magnesium vanadium oxide (Mg3VO4) (I4_132, No. 214) by r²SCAN+U → mean atomic volume 9 Å³/atom
cobalt palladium telluride (Co3Pd9Te8) (C2, No. 5) by r²SCAN → magnetic moment 0.1 Bohr magnetons per atom
Mn2CrSbS6 (I212121) by r²SCAN+rVV10 → mean atomic volume 20 Å³/atom
cuprostibite (dicopper antimonide) by r²SCAN → formation energy from the elements 0.0 eV atom⁻¹ [lab value: formation enthalpy = -2.74 kcal/mol (298 K)]
iron molybdenum oxide (Fe2MoO6) (P6_3/m, No. 176) by r²SCAN+U → crystal density 4.13 g/cm3, energy relative to competing phases 104 meV per atom
strontium cobalt phosphide (Sr5CoP4) (Cmcm, No. 63) by r²SCAN → formation energy from the elements -1.1 eV atom⁻¹
magnesium vanadium nitride (MgVN2) (P2/c, No. 13) by r²SCAN → crystal density 4.53 g/cm3, energy relative to competing phases 27 meV per atom
ordered BeAl2Ge0.5Si0.5N4 (P1, No. 1), (2-30) slab by r²SCAN (remark: may be polar) → specific surface energy 2.3 J m⁻²
Zr-W-Re compound Zr4W2Re7 (R-3m, No. 166) by r²SCAN → magnetic moment 0.0 Bohr magnetons per atom
molybdenum sulfide (Mo2S7) (P3, No. 143) by r²SCAN+rVV10 (remark: the crystal is unstable) → energy liberated on incorporation of O2 3.76 eV per molecule
scandium niobium vanadium nitride (Sc2Nb3VN6) (P6_3/mcm, No. 193) by GGA-PBEsol → largest local moment 1.40 μB, saturation magnetic polarisation Js 0.19 T, abs(P(EF)) 94 %, energetic preference for ferromagnetism over the lowest-lying alternative ordering 54 meV per magnetic atom
Zn2AlO2(AsO4) (Pmn2_1, No. 31) by r²SCAN+rVV10 → crystal density 5.31 g/cm3, energy relative to competing phases 26 meV per atom, E_coh per atom 4.75 eV atom⁻¹
titanium technetium oxide (TiTcO4) (C2/m, No. 12) by r²SCAN → magnetic moment 0.0 Bohr magnetons per atom
CuRuO3 (P2/m) by r²SCAN → magnetic moment 0.0 Bohr magnetons per atom
CoPdGe (Pnma) by r²SCAN → crystal density 9.86 g/cm3, energy relative to competing phases 94 meV per atom, E_coh per atom 4.44 eV atom⁻¹, DOS at the Fermi level 0.39 per eV per atom
Ba2Mg3ZnP4 (P-3m1) by LAK → formation energy from the elements -1.0 eV atom⁻¹
InSnBSe5 (P-1, No. 2) by r²SCAN+rVV10 → mean atomic volume 27 Å³/atom
Bi2O(SO2)S (Cmme, No. 67) by r²SCAN+rVV10 → formation energy from the elements -0.8 eV atom⁻¹
potassium osmium niobium oxide (K8Os3Nb5O24) (Pm-3m, No. 221) by r²SCAN → modulus of elasticity in shear 125 GPa, Young's modulus (Y) 312 GPa
CaSe (calcium selenide) (P6_3/mmc, No. 194) by r²SCAN → crystal density 3.10 g/cm3, E_coh per atom 4.48 eV atom⁻¹ [lab value: CaSe (Fm-3m): density = 3.806 g/cm³, cohesive energy = 185 kcal/mol (six-coordinate structure)]
Ti-Mn compound Ti4Mn (R-3c, No. 167) by r²SCAN → K0 98 GPa
gallium chromium molybdenum telluride (GaCrMoTe4) (P-1, No. 2) by r²SCAN+rVV10 → crystal density 5.91 g/cm3, energy relative to competing phases 170 meV per atom, E_coh per atom 3.47 eV atom⁻¹, DOS at the Fermi level 0.13 per eV per atom
GaSe (gallium selenide) (C2/c, No. 15) by vdW-DF-cx → mean atomic volume 22 Å³/atom [lab value: GaSe (P63/mmc): volume = 24.13 Å³/atom (diffraction)]
Ba2Ge17 (Fd-3m) by r²SCAN → formation energy from the elements -0.1 eV atom⁻¹
MoCo (P21/m), double counting: fixed, bands: r2scan, kelvin: 600 by r²SCAN+DMFT at 600 K with a fixed double counting → relative DMFT spectral weight of the magnetic ions at the poorer gap edge (taken as 0 for no gap or a gap set by a wide band) 0.00 %
calcium indium antimonide (CaIn2Sb2) (R-3m, No. 166) by r²SCAN+rVV10 → crystal density 5.37 g/cm3, energy relative to competing phases -13 meV per atom, E_coh per atom 3.19 eV atom⁻¹, DOS at the Fermi level 0.04 per eV per atom
actinium copper oxide (AcCuO3) (Pm-3m, No. 221) by r²SCAN → magnetic moment 0.0 Bohr magnetons per atom
lanthanum scandium silicide (La2ScSi) (I4/mmm, No. 139) by r²SCAN → mean atomic volume 30 Å³/atom
yttrium indium hafnium telluride (YInHfTe5) (P31m, No. 157) by r²SCAN+rVV10 → magnetic moment 0.0 Bohr magnetons per atom
BPO4 (boron phosphate) (F-43m, No. 216) by HSE → theoretical band-gap energy 7.7 eV
copper scandium aluminum oxide (Cu2ScAlO4) (C2/c, No. 15) by r²SCAN → mean atomic volume 11 Å³/atom
FeNi4 (I4/m), (001) surface by r²SCAN → specific surface energy 2.5 J m⁻²